DFT results

Q: What does PBEsol give for Co2FeAl (space group Fm-3m) (-2.4% uniaxial strain along [001])?
A: The lowest zone-center optical phonon frequency (negative if imaginary) is 249.1 1/cm.

Q: What does r²SCAN give for Hf$_{2}$Pt$_{2}$GeSn (space group R3m)?
A: The static k value is 19.0.

Experimentally, YbAgSb (Pnma) has a volume of 24.57 Å³/atom (diffraction).
Q: What does HSE06 give for YbAgSb (space group F-43m)?
A: The V/N is 26.6 Å3/atom.

Task: estimate the TM result for In3BP3Sb (space group Amm2).
Answer: V/N 23.3 Å3/atom

Q: What does PBEsol give for MgCdZnS$_{3}$ (space group R3m) (uniaxially strained by +1% along [11-20])?
A: The lowest zone-center optical phonon frequency (negative if imaginary) is 43.55 1/cm, the relative permittivity ε$_{r}$ (electronic contribution, averaged over directions) is 5.422 and the directionally averaged long-wavelength refractive index is 2.329.

Task: estimate the r2SCAN+D3(BJ) result for RbAlSi (space group P63/mmc).
Answer: E$_{form}$ -0.07 eV/atom

Task: estimate the LDA result for HfMoS3Te (space group P3m1).
Answer: DOS near E$_{F}$ (about ±0.2 eV) 0.605 states/eV per atom

Q: What does MACE-MPA-0+D3(BJ) (machine-learned potential) give for LiAgTaNbO$_{6}$ (space group R3)?
A: The E$_{form}$ is -2.41 eV/atom.

Task: estimate the r²SCAN result for In$_{2}$BiSbS$_{6}$ (space group Pmn2$_{1}$).
Answer: V/N 24.6 Å3/atom

Task: estimate the r²SCAN result for Mn$_{2}$Co$_{3}$Tl (space group Cmmm) (with the lattice vectors of Mn$_{2}$Co$_{3}$Al) (remark: without LO-TO splitting).
Answer: maximum zone-center phonon frequency (no LO-TO splitting) 369 1/cm

Q: What does AFQMC give for GaSiO$_{3}$ (space group P-31m)?
A: The energy of cohesion is 5.690 eV/atom.

Q: What does HSE06 give for Na2MgSiTe4 (space group I-42m) (on the lattice of Na2MgSiSe4)?
A: The lowest zone-center optical phonon frequency (negative if imaginary) is 68.13 1/cm.